Simulation summary

Within r2SCAN+D3(BJ), C11H15CuCl2N2O2 (P1, #1) (2 GPa) (remark: doubtful: two programs disagree under rVV10) is found to have a min. H–1NN distance of 0.975 angstrom.

Within LDA, β-PbO (Pbcm) is found to have a theoretical band gap of 1.96 eV. Experiment gives PbO (Pbcm) a band gap of 2.8 eV (massicot).

Within SevenNet-0 (machine-learned potential), Cu2 Er1 La1 Si2 (P-3m1, #164) is found to have a bulk modulus K of 89 GPa.

Within MACE-MPA-0 (machine-learned potential), Al2 Co1 Fe1 (P4/mmm, #123) (P4/mmm-ordered, unlike-pair fraction 33%) is found to have a cell volume per atom of 11.6 A^3/atom.

C16H6Cl2N4 (P2_1/c, #14) (1.5 GPa) was studied in rVV10, where its hole conductivity effective mass (directional harmonic mean) equals 2.316 m_e.

Within PBEsol, Ba1 P2 Ti1 (R-3m, #166) is found to have a θ_D from the mean sound velocity of 346.5 K.

Within rVV10, rhombohedral BN (1.5 GPa) (remark: doubtful) is found to have a hole conductivity effective mass (directional harmonic mean) of 0.927 m_e.

Within rSCAN, Mg2Y3Sn (P-3m1) (+2.4% biaxial strain in the (0001) plane, other dimensions held) is found to have a density of states N(E) averaged over approximately E_F ± 0.2 eV of 0.632 states/eV per atom.

Bi2 Zn1 (P-3m1, #164) (shear strain of +1.8% between the [1-100] and [0001] directions) was studied in TPSS (remark: doubtful: the cells may differ in a second way, such as a distortion that only some of them made, so their differences needn't come from the stated change), where its density of states N(E) averaged over approximately E_F ± 0.2 eV equals 0.423 states/eV per atom.

La1 Ni1 O4 (P-1, #2) was studied in PBEsol, where its density of states N(E) averaged over approximately E_F ± 0.2 eV equals 0.522 states/eV per atom, its spin polarization near E_F equals -80.40 % and its largest single-site spin moment (m_max) equals 0.534 Bohr magnetons.

Within r2SCAN, B1 KBr is found to have a cell volume per atom of 35.7 A^3/atom. When it is measured, the volume is 35.94 Å³/atom (diffraction).

Within HSE06, Co3Si (Fm-3m) (on the lattice of Ru3Si) is found to have a density of states N(E) averaged over approximately E_F ± 0.2 eV of 0.371 states/eV per atom, a spin polarization near E_F of -37.48 % and a largest single-site spin moment (m_max) of 2.074 Bohr magnetons.

Al5PAs3Sb (Imm2) (Imm2 order with 40% unlike pairs) was studied in r2SCAN, where its cell volume per atom equals 23.6 A^3/atom.

Within LDA, Ag1 Au1 Ba2 In1 (Imm2, #44) (under uniaxial strain of +1.2% in the [010] direction) is found to have a theoretical band gap of 0.00 eV.

Pb6 S5 Se1 (C2/m, #12) (under uniaxial strain of -0.8% in the [100] direction) was studied in HSE06, where its theoretical direct band gap equals 0.866 eV, its energy difference ΔE with respect to the unstrained lattice equals 0.387 meV/atom and its longitudinal stress in uniaxial tension (+) or compression (−) equals -0.531 GPa.

Ir3P2 (P-4m2) was studied in MS0, where its theoretical band gap equals 0.00 eV.

Co1 Hf1 Mn1 Sn1 (F-43m, #216) (constrained to the TiMnCoSn lattice) was studied in BEEF-vdW, where its magnetic moment per atom equals 0.00 μB per atom.

Within r2SCAN, Fe1 Se4 V4 (I4/m, #87) (constrained to the V4FeS4 lattice) is found to have a density of states N(E) averaged over approximately E_F ± 0.2 eV of 0.618 states/eV per atom, a spin polarization near E_F of 7.21 % and a largest single-site spin moment (m_max) of 2.386 Bohr magnetons.

Within r2SCAN, C4 Hf1 Si1 V2 (P3m1, #156) (4 GPa) is found to have a cell parameter a of 3.303 angstrom, a c-axis lattice parameter of 10.03 angstrom, a mass per unit volume of 6.247 g/cm^3, a ⟨d_NN⟩ of 1.928 angstrom, a min. Si–1NN distance of 1.829 angstrom and a longest Si bond length in the first coordination shell of 1.985 angstrom.

Within PBEsol, a two-dimensional structure of As5 P1 (remark: doubtful: the gap is so narrow that the bands may be inverted) is found to have a CBM effective mass of 0.20 m_e.

O8 P2 Ti1 Zn1 (C2/m, #12) was studied in MACE-MPA-0 (machine-learned potential), where its cell volume per atom equals 12.6 A^3/atom.

Y2ScGaN4 (C2/m) (on the lattice of Y2ScInN4) was studied in HSE06, where its theoretical band gap equals 1.66 eV.

Within RPA@r2SCAN, Ge1 La1 N2 O2 Sc1 (P3m1, #156) is found to have an E_form of -1.73 eV atom⁻¹.

Within r2SCAN, Fe3 N2 (I4/mmm, #139) (magnetic moments reversed on every other (110) plane) is found to have a mass per unit volume of 6.643 g/cm^3 and a ⟨d_NN⟩ of 1.930 angstrom.